How well do first-principles methods describe La2CoO4 (Cmce)?

Volume
- lab: 13.50 Å³/atom (diffraction)
- calculated, MACE-MPA-0 (machine-learned potential): 14.04 Å³/atom
- calculated, GGA-PBEsol: 12.9 Å³/atom